(100)-oriented B3 N2 P1 surface (I4̄m2), 6.9 Å thick film / TASK / ionization energy 4.3 eV
Ag1 Hf1 Pd2 (P4/mmm) / HISS / density of states within about 0.4 eV of the Fermi energy 0.257 states/eV per atom
Al3 Nb1 Ru6 Ti2 (P3̄m1), neutral Al antisite on the Ti site, 36-atom host supercell / r2SCAN+SOC / density of states within about 0.4 eV of the Fermi energy 0.630 states/eV per atom
MnCo3 (I4/mmm), (100) surface, 8.6 Å film / GGA-PBEsol (remark: doubtful) / density of states within about 0.2 eV of the Fermi energy 1.606 states/eV per atom / DOS spin polarization near EF -18.66 % / highest spin magnetic moment among all atomic sites 3.401 μ_B
Ca8 Mg2 Rh1, slab cut parallel to the (001) plane, with a thickness of about 13 Å, orientation given in the ordered crystal's own axes / GGA-PBEsol / work function 2.9 eV
MgRh6Si4 (P-6m2), Sb substituting for Si (9-fold site), 1 in 12 / r2SCAN+SOC (remark: doubtful: it includes the strain energy of another functional's geometry) / substitutional energy 1.7 eV
(101̄0)-oriented Gd1 La2 O3 surface (P3̄m1), 12.2 Å thick film / GGA-PBEsol / γ_surf 1.3 J m⁻²
Mg2 O3 S2 Zn3 (P1) / HSE06 hybrid DFT / calculated bandgap energy 3.0 eV
Ca2 Pt3 Ru1 Si4 (P4̄m2), neutral Ru antisite on the Pt site (5-fold site), 30-atom host supercell / HISS / density of states within about 0.4 eV of the Fermi energy 0.318 states/eV per atom
NaAg2Cl3 (I4/mmm), (100) surface, 5.8 Å film / r2SCAN+D4 / ionization energy 5.6 eV
Sc5Al3 (I4/mmm), (100) surface, 4.3 Å film / r2SCAN+rVV10 / γ_surf 1.3 J m⁻²
O6 Pb1 Sr2 Zr1 (R3) / HSE06 hybrid DFT / calculated bandgap energy 4.0 eV
Al2 Au1 Zr1 (Cmcm) / r2SCAN meta-GGA / E_f -0.6 eV per atom
Mo5Ag (P2/m), (100) surface, 5.3 Å film / r2SCAN meta-GGA / density of states within about 0.2 eV of the Fermi energy 0.766 states/eV per atom
Au4 Ba7 Ca4 Zr1 (Imm2), dopants on mutually distant sites / GGA-PBEsol (remark: doubtful) / pair interaction energy (negative = attractive) -0.153 eV
Sn3Ge5C2 (Imm2), (010) surface, 7.7 Å film / HSE06 hybrid DFT / density of states within about 0.2 eV of the Fermi energy 0.241 states/eV per atom
Cu1 In1 Pd2 (P3m1), Li-for-Pd substitution (next to 3 In and 9 Pd), with 5.56% lithium / r2SCAN meta-GGA / density of states within about 0.4 eV of the Fermi energy 0.467 states/eV per atom
(101)-oriented Mg5 Y1 surface (P4/mmm), 6.7 Å thick film / HISS (remark: doubtful) / density of states within about 0.2 eV of the Fermi energy 0.742 states/eV per atom
Al1 O3 Pb1 (Pm3̄m) / MACE-MPA-0 (machine-learned potential) / bulk modulus K 134 GPa
Bi1 La3 O3 (C2/m), S-for-O substitution (site 3 of 3), with 8.33% sulfur / BEEF-vdW / calculated largest eigenvalue gap in the neighborhood of the Fermi level 0.557 eV / calculated energy of the lowest unoccupied state relative to the highest occupied state 0.557 eV
Zr5C4N (C2/m), Ge substituting for C (site 2 of 2), 1 in 12 / SG4 / density of states within about 0.4 eV of the Fermi energy 0.213 states/eV per atom
tin(II) selenide (P2₁/m) / r2SCAN+rVV10 / harmonic mean of the directional hole effective masses 0.131 mₑ [experiment: SnSe (orthorhombic, Pnma): hole mass 0.15 m_e (density-of-states)]
Cd5Se3Te2 (I-4m2), neutral Se vacancy (site 2 of 2), 30-atom cell / HSE06 hybrid DFT / calculated largest eigenvalue gap in the neighborhood of the Fermi level 1.774 eV / calculated energy of the lowest unoccupied state relative to the highest occupied state 1.774 eV [experiment: CdSe0.6Te0.4 (hexagonal, P63mc): band gap 1.55 eV (film, optical absorption)]
barium hexafluoroplumbate(IV) (R3̄m), neutral F vacancy, 24-atom host supercell / HISS (remark: doubtful) / calculated largest eigenvalue gap in the neighborhood of the Fermi level 2.758 eV
chalcopyrite MgSiAs2 (I-42d), Pt substituting for Si, 1 in 16 / WC (remark: doubtful: the moment doesn't fit the electron count, so bands are partly filled on this k-mesh) / calculated largest eigenvalue gap in the neighborhood of the Fermi level 0.349 eV / calculated energy of the lowest unoccupied state relative to the highest occupied state 0.000 eV [experiment: undoped MgSiAs2 (I-42d): optical gap 1.83 eV (at an unstated temperature)]
Rb2NaAlH6 (Fm-3m), Ge substituting for Al, 1 in 4 / r2SCAN+rVV10 (remark: doubtful) / net spin magnetization integrated over the cell 0.481 μ_B / highest spin magnetic moment among all atomic sites 0.054 μ_B
As1 Ga2 P1 (P1), neutral interstitial As, 32 atoms per supercell, pure elements as reference / GGA-PBEsol / ΔEf 3.4 eV
Al1 In2 N7 Sc4 (Cm), neutral Sc vacancy (site 1 of 4), 42-atom host supercell / r2SCAN+rVV10 (remark: doubtful: the moment doesn't fit the electron count, so bands are partly filled on this k-mesh) / net spin magnetization integrated over the cell 2.14 μ_B / highest spin magnetic moment among all atomic sites 0.557 μ_B
Ta7 V6 (R3̄m) / PET-MAD-S 1.6 (machine-learned potential) / E_f 0.0 eV per atom
Ba2 La1 O6 Sb1 (C2/m), Ge-for-Sb substitution, 1/4 substitution / HSE06 hybrid DFT / calculated largest eigenvalue gap in the neighborhood of the Fermi level 4.928 eV / calculated energy of the lowest unoccupied state relative to the highest occupied state 0.706 eV / net spin magnetization integrated over the cell 1 μ_B / highest spin magnetic moment among all atomic sites 0.261 μ_B
WRh3 (P63/mmc), (10-11) surface, 6.4 Å film / HSE06 hybrid DFT (remark: doubtful: it includes the strain energy of another functional's geometry) / γ_surf 3.1 J m⁻²
Br1 Cl4 Cs2 O1 W1 (I4mm) / GGA-PBEsol / alloy formation enthalpy from the I4mm parent compounds Cs₂WOBr₅ and Cs₂WOCl₅ 3.726 meV per atom